Calculated properties

At the r²SCAN level, GeSiO4 (Cmmm) shows a volume of 8.5 Å³/atom.

According to PET-OMat-S (machine-learned potential), monoclinic AsLiSeTe (Cm, No. 8) has a volume of 24.8 Å³/atom.

According to CHGNet 0.3.0 (machine-learned potential), A15 SnTa3 ((110) in-plane biaxial strain of -1%) has a volume of 18.8 Å³/atom. In the lab, unstrained SnTa3 (Pm-3n) shows a volume of 18.36 Å³/atom (diffraction).

According to GGA-PBEsol, trigonal FeO6Sb2 (P312, No. 149) has a volume of 11.5 Å³/atom.

At the r²SCAN level, Ag2InBi3 (Amm2) (+0.5% biaxial strain in the (001) plane) shows a volume of 26.7 Å³/atom.

According to AM05, trigonal GeSi (P-3m1, No. 164) has a volume of 21.6 Å³/atom.

At the LAK level, B2 RuTa (external pressure of 4.5 GPa) shows a volume of 16.1 Å³/atom. In the lab, RuTa (Pm-3m) at ambient pressure shows a volume of 16.19 Å³/atom (diffraction).

At the r2SCAN+D3(BJ) level, rhombohedral Bi2GaS6Sb (R3m, No. 160) shows a volume of 23.7 Å³/atom.

According to rev-vdW-DF2, CO2 (Pnma) (at 1 GPa) has a volume of 13.5 Å³/atom. In experiments on CO2 (Pa-3) at ambient pressure, the volume is 14.82 Å³/atom (150 K, diffraction).

At the HSE level, trigonal Mg4Pb2SSe5 (P3m1, No. 156) shows a volume of 29.3 Å³/atom.

At the r²SCAN level, Sr3PbTi2O9 (P-3m1) shows a volume of 13.0 Å³/atom.

At the MS-PBEl level, monoclinic Cs2H2Te (C2/c, No. 15) ((010) in-plane biaxial strain of +1%) shows a volume of 38.7 Å³/atom.

At the r²SCAN level, tetragonal Ba2F6Zn (I4/mmm, No. 139) ((110) in-plane biaxial strain of -1%) shows a volume of 14.9 Å³/atom.

At the EAM (force field) level, trigonal Fe2Ni (P-3m1, No. 164) ((11-20) in-plane biaxial strain of -2%) shows a volume of 10.7 Å³/atom.

According to PET-OMat-S (machine-learned potential), tetragonal Ba2InMg4Sn3 (P-4m2, No. 115) has a volume of 29.8 Å³/atom.

According to GGA-PBEsol, monoclinic Pb2STe (C2/m, No. 12) has a volume of 29.1 Å³/atom.

According to HSE, L12 ScPd3 (Pm-3m) has a volume of 15.8 Å³/atom. In the lab, it shows a volume of 15.79 Å³/atom (diffraction).

At the MACE-MPA-0 (machine-learned potential) level, Hg3Zn3SSe5 (P3m1) (+2.4% biaxial strain in the (0001) plane) shows a volume of 27.4 Å³/atom.

According to r²SCAN, orthorhombic Al2O5Sr2 (Immm, No. 71) has a volume of 19.9 Å³/atom.

At the MACE-MPA-0 (machine-learned potential) level, tetragonal CrCu4 (I4/m, No. 87) shows a volume of 12.7 Å³/atom.

According to r2SCAN+rVV10, hexagonal O6TiW2 (P-6m2, No. 187) has a volume of 11.6 Å³/atom.

At the r2SCAN+rVV10 level, tetragonal ClCoO3Sr2 (P4/nmm, No. 129) (ferromagnetic (100) planes stacked antiferromagnetically) (remark: doubtful: the run may have ended in a false, metastable or unconverged electronic or spin state) shows a volume of 15.2 Å³/atom. Experiment gives ClCoO3Sr2 (P4/nmm) a volume of 15.57 Å³/atom (diffraction).

According to MACE-MPA-0 (machine-learned potential), monoclinic Bi3La4Te (P2/c, No. 13) ((100) in-plane biaxial strain of +0.5%) has a volume of 36.7 Å³/atom.

According to PET-MAD-S 1.6 (machine-learned potential), monoclinic CuGe2P3 (Cc, No. 9) has a volume of 19.2 Å³/atom.